Simulation summary

| Formula | Space group | Case | Method | Remark | Result | expt. |
|---|---|---|---|---|---|---|
| intermetallic NbVCo₂(110) | P4/mmm, #123 | t_film = 5.9 Å | DFT (PBEsol) | - | surface formation energy 2.5 J/m2 | - |
| intermetallic Nb₆VPd(100) | I4/mmm, #139 | t_film = 9.1 Å | r2SCAN+SOC | - | calculated band-gap energy 0.0 eV | - |
| MgCu2SiS4 | Pmn21 | Br substituting for S (site 2 of 3), 1 in 16 | HISS | - | calculated largest gap near EF 1.914 eV; calculated energy gap between occupied and unoccupied states 1.914 eV; net spin magnetic moment per cell 1 Bohr magnetons; maximum spin magnetic moment on a single atom 0.289 Bohr magnetons | undoped MgCu2SiS4 (Pmn21): optical gap = 3.2 eV (at an unstated temperature, by diffuse reflectance) |
| AuMn₄C₂As | P6̄m2, #187 | - | MACE-MPA-0 (machine-learned potential) | - | volume 12 Å³ per atom | - |
| intermetallic Ni₄Al(100) | Imma, #74 | t_film = 7.6 Å | DFT (PBEsol) | - | net magnetization 0.1 Bohr magnetons per atom | - |
| Sn₂HfSiO₈ | Immm, #71 | - | DFT-LDA | - | electron effective mass 0.31 m_e | - |
| intermetallic BaGa₃(101̄1) | P6₃/mmc, #194 | t_film = 3.6 Å | r2SCAN+D3(BJ) | - | E_vac − E_CBM 3.6 eV | - |
| intermetallic Ag₂Cu₇(112̄0) | P3̄1m, #162 | t_film = 4.6 Å | r2SCAN+D3(BJ)-ATM | - | average DOS within approximately ±0.2 eV of the Fermi level 0.382 states/eV per atom | - |
| Sb₂S₃ | P2₁/c, #14 | freestanding sheet, 4-layer slab | rVV10 | - | calculated lowest direct bandgap 1.418 eV | bulk Sb2S3 (Pnma): smallest direct gap = 1.72 eV (single crystal, direct, optical absorption) |
| Pd₂GeO₆ | C2/m, #12 | freestanding sheet, 2-layer slab | HSEsol | - | electron effective mass 1.05 m_e | - |
| W2B | I4/mcm | F substituting for B, 1 in 8 | hybrid DFT (HSE06) | - | average DOS within approximately ±0.4 eV of the Fermi level 0.473 states/eV per atom | - |
| ZrRb₂Cl₄Br₂ | C2/m, #12 | - | hybrid DFT (HSE06) | - | volume 33 Å³ per atom | - |
| ordered Mg₀.₂₅Cd₀.₂₅Zn₀.₅Se(010) | Cm, #8 | t_film = 4.1 Å | DFT-LDA | - | valence band maximum below the vacuum level 6.1 eV | - |
| hafnium gallium tin nitride (Hf₄GaSnN₂) | P6̄m2, #187 | (112̄0) facet, t_film = 4.8 Å | DFT (r2SCAN) | - | average distance from each atom to its closest neighbor 2.297 Å; distance between the top and bottom atomic planes of the slab 3.161 Å; minimum interatomic distance 2.059 Å | - |
| NaBTiO₄ | I4̄, #82 | cadmium at the boron position, 1 in every 5 substituted | r2SCAN+D3(BJ) | doubtful: it includes the strain energy of another functional's geometry | energy of substitution 6.5 eV | - |
| Ag2CdSiSe4 | I-42m | Cu substituting for Cd, 1 in 4 | DFT (r2SCAN) | - | unit cell dimension a 5.768 Å; c 12.09 Å; mean dopant–neighbour distance over the 4 closest atoms 2.472 Å; lattice volume change on a per-atom basis -2.288 % | - |
| rutile TiO₂(001) | P4₂/mnm, #136 | t_film = 4.4 Å | DFT-LDA | - | valence band maximum below the vacuum level 5.4 eV | ionisation energy = 7.36 eV (single crystal, (001) face, photoelectron spectroscopy) |
| NaAlF4 | Cmcm | (110) surface, 10.6 Å film | DFT (PBEsol) | - | calculated band-gap energy 6.1 eV | - |
| ordered MgBr₀.₅I₁.₅ | Pm, #6 | - | rVV10 | - | bulk modulus K 20 GPa | - |
| PdNi | P3m1 | (11-20) surface, 7.9 Å film | hybrid DFT (HSE06) | doubtful: the run may have ended in a false, metastable or unconverged electronic or spin state | net magnetization 0.7 Bohr magnetons per atom | - |
| 1T-VS₂ | P3̄m1, #164 | - | DFT-LDA | - | average DOS within approximately ±0.4 eV of the Fermi level 0.680 states/eV per atom; maximum spin magnetic moment on a single atom 0.000 Bohr magnetons | - |
| Nb8As3P5 | Amm2 | neutral Nb vacancy (site 6 of 6), 32-atom cell | DFT (r2SCAN) | - | calculated energy gap between occupied and unoccupied states 0.000 eV | - |
| barium calcium molybdenum oxide (Ba₂CaMoO₆) | C2/m, #12 | neutral barium vacancy defect, 30-atom supercell | r2SCAN50 | doubtful: the run may have ended in a false, metastable or unconverged electronic or spin state | calculated largest gap near EF 1.893 eV; calculated energy gap between occupied and unoccupied states 0.000 eV; maximum spin magnetic moment on a single atom 0.842 Bohr magnetons | - |
| tin cobalt germanide (SnCoGe) | F4̄3m, #216 | - | MACE-MPA-0 (machine-learned potential) | - | aggregate compressional wave velocity VP 4.252 km/s; shear sound speed (polycrystalline) 2.087 km/s; Debye temperature derived from elastic moduli 268.9 K | - |